Calculated properties

| formula | space group | system | experiment | theory | result |
|---|---|---|---|---|---|
| ordered Hf0.5Ti0.5Sb0.5P0.5 | #186 | C at the P position, 1 of 8 replaced | - | MACE-MPA-0 (machine-learned potential) | energy of substitution 1.45 eV |
| Cs2Pt3S4 | #69 | - | volume = 26.22 Å³/atom (diffraction) | PBEsol | volume 26.4 Å³/atom |
| InAl2As2Sb (100) | #44 | film 4.2 angstroms in thickness | - | PBEsol | ionization energy 5.27 eV |
| ordered PtS0.5Se1.5 | #156 | neutral S vacancy, pure-element reservoirs, 24-atom supercell | - | PBE+D3(BJ) | E_form 2.05 eV |